Calculated properties

With rSCAN, we obtain for TaTiRu2 [P4/mmm] (+4.5% shear strain between [110] and [001]) an average Fermi velocity of 3.415 10⁵ m/s.
Calculations on wurtzite indium antimonide [P63mc] (+0.75% uniaxial strain along [1-100]) with LDA yield a strain energy per atom of 0.311 meV/atom and an axial stress under uniaxial loading (tensile positive) of 0.424 GPa.
With MACE-MPA-0 (machine-learned potential), we obtain for HfWO5 [Pmn21] a volume per atom of 14.7 Å^3/atom.
With PBEsol, we obtain for L12 TiZn3 [Pm-3m] an elastic stiffness coefficient c44 of 86.48 GPa, an isotropic Poisson ratio (VRH) of 0.309, a v_L (polycrystal) of 5.094 km s⁻¹, a speed of sound (shear waves, polycrystal) of 2.678 km s⁻¹ and a Debye temperature derived from elastic moduli of 367.2 K.
Calculations on HfTaNb2C4 [C2/m] (-1% biaxial strain in the (001) plane) with PBEsol yield a volume per atom of 11.1 Å^3/atom.
Calculations on Cd2SSe [P4/mmm] with MS2 (remark: doubtful) yield an electronic DOS in a window of about ±0.2 eV centered on the Fermi energy of 0.035 states/eV per atom.
Calculations on Ba2NdPaO6 [Fm-3m] with PBEsol yield a calculated density of 7.106 g/cm3, a mean distance to the closest neighbouring atom of 2.363 Å, a lattice parameter along the a axis of 8.867 Å and an average distance from the Nd site to its 6 nearest neighbors of 2.279 Å. Measurements on it find a = 8.84 Å (X-ray powder camera).
Calculations on ScInAl2O6 [R32] (R32 order with 100% unlike pairs) with MACE-MPA-0 (machine-learned potential) yield a volume per atom of 10.6 Å^3/atom.
With WC, we obtain for ScMn2AlC [P4/mmm] (no spin) (remark: doubtful: it includes the strain energy of another functional's geometry) a total energy relative to the ferromagnetically initialized calculation of 88.27 meV per Mn atom.
Calculations on Co3Cu2 [P-3m1] with PBEsol yield a lattice parameter along the a axis of 2.472 Å, a unit cell dimension c of 20.27 Å, a calculated density of 9.411 g/cm3, a mean distance to the closest neighbouring atom of 2.434 Å, a shortest Co–X distance (X in the first shell) of 2.403 Å and a distance from Co to its farthest first-shell neighbor of 2.524 Å.
With r²SCAN, we obtain for CuAu-ordered Ga2AsSb a lowest zone-center optical phonon frequency (negative if imaginary) of 67.30 cm^-1.
With revPBE, we obtain for TaAl2 [Fm-3m] an electronic DOS in a window of about ±0.2 eV centered on the Fermi energy of 1.083 states/eV per atom and an average Fermi velocity of 3.522 10⁵ m/s.